{"formula": "Be1 Ge1 N2", "sg": "Pmc2_1", "xc": "r²SCAN", "volume [Å^3/atom]": 9.2}
{"formula": "Hf5 N4", "sg": "P-3m1", "case": "no spin", "xc": "r²SCAN", "volume [Å^3/atom]": 12.9}
{"formula": "Ir1 Ti5", "sg": "Cmmm", "xc": "GGA-PBEsol", "volume [Å^3/atom]": 15.6}
{"formula": "Be1 Rh2 Ti1", "sg": "Fm-3m", "xc": "r²SCAN", "volume [Å^3/atom]": 12.7}
{"formula": "CeBi3S6", "sg": "P21/m", "xc": "r²SCAN+rVV10", "volume [Å^3/atom]": 25.7}
{"formula": "CdMnSnO4", "sg": "P4122", "xc": "HSE", "volume [Å^3/atom]": 13.2}
{"formula": "Sr3CdO4", "sg": "Pm-3m", "xc": "r²SCAN", "volume [Å^3/atom]": 16.1}
{"formula": "magnesium dodecaboride", "sg": "Fm-3m", "xc": "r²SCAN", "volume [Å^3/atom]": 7.9}
{"formula": "Ca6 O8 Pb1", "sg": "Fm-3m", "xc": "HSE", "volume [Å^3/atom]": 14.7}
{"formula": "Mg2 N3 Nb1", "sg": "C2/c", "xc": "r²SCAN", "volume [Å^3/atom]": 12.2}
{"formula": "Ag1 K1 Te1", "sg": "P6_3/mmc", "xc": "r²SCAN", "volume [Å^3/atom]": 31.7}
{"formula": "Mg2HgS3", "sg": "Fdd2", "xc": "r²SCAN+rVV10", "volume [Å^3/atom]": 23.4}
{"formula": "Bi8 O28 Si7 Sn1", "sg": "Cm", "xc": "r²SCANh", "volume [Å^3/atom]": 14.1}
{"formula": "Mg2TaN3", "sg": "Cmc21", "xc": "HSE", "volume [Å^3/atom]": 13.2}
{"formula": "Ag2 Cd1 In2 Sn1", "sg": "Fmm2", "xc": "r²SCAN+rVV10", "volume [Å^3/atom]": 21.8}
{"formula": "Cu24Ti3IrMo4Se32", "sg": "Cm", "xc": "r²SCAN", "volume [Å^3/atom]": 22.2}
{"formula": "Cu2 Ge2 La1", "sg": "I4/mmm", "xc": "r²SCAN", "volume [Å^3/atom]": 18.1}
{"formula": "rhombohedral lanthanum oxide fluoride", "sg": "R-3m", "xc": "vdW-DF3-opt2", "volume [Å^3/atom]": 15.8, "measured": "volume = 15.96 Å³/atom (diffraction)"}
{"formula": "LiMn6Ge6", "sg": "P6/mmm", "xc": "r²SCAN", "volume [Å^3/atom]": 14.2}
{"formula": "L12 Zr3Al", "xc": "r²SCAN", "volume [Å^3/atom]": 21.0, "measured": "volume = 21.18 Å³/atom (diffraction)"}
{"formula": "O18 Ti11", "sg": "P1", "xc": "r²SCAN+rVV10", "volume [Å^3/atom]": 10.4}
{"formula": "Ca7Sc16TiSe32", "sg": "C2/m", "xc": "HSEsol", "volume [Å^3/atom]": 24.4}
{"formula": "Ba5 O2 Sb2", "sg": "P4/mmm", "xc": "HSE", "volume [Å^3/atom]": 33.5}
{"formula": "Al12 B1 C12 Ta36", "sg": "P1", "case": "no spin", "xc": "r²SCAN", "volume [Å^3/atom]": 14.7}
{"formula": "In2Te2S3", "sg": "Cm", "case": "no spin", "xc": "r²SCAN", "volume [Å^3/atom]": 29.1}
{"formula": "Ge2 O7 Sr1 Zr1", "sg": "C2", "xc": "r²SCAN", "volume [Å^3/atom]": 13.9}
{"formula": "F6 K2 Mg1 Zn1", "sg": "Fm-3m", "xc": "r²SCAN+rVV10", "volume [Å^3/atom]": 12.7}
{"formula": "As1 In1 Sn2", "sg": "I-42d", "xc": "r²SCAN+rVV10", "volume [Å^3/atom]": 31.9}
{"formula": "Au1 S1 Sb1", "sg": "Pnma", "xc": "r²SCAN", "volume [Å^3/atom]": 26.4}
{"formula": "fresnoite-type Rb2V3O8", "xc": "r²SCAN+U+rVV10", "volume [Å^3/atom]": 16.6}
{"formula": "Ba1 Cu3 Si2", "sg": "Cmcm", "xc": "revTPSS", "volume [Å^3/atom]": 16.6}
{"formula": "P4S4", "sg": "P21/c", "xc": "r²SCAN+rVV10", "volume [Å^3/atom]": 23.0, "measured": "P4S4 (C2/c): volume = 23.57 Å³/atom (diffraction)"}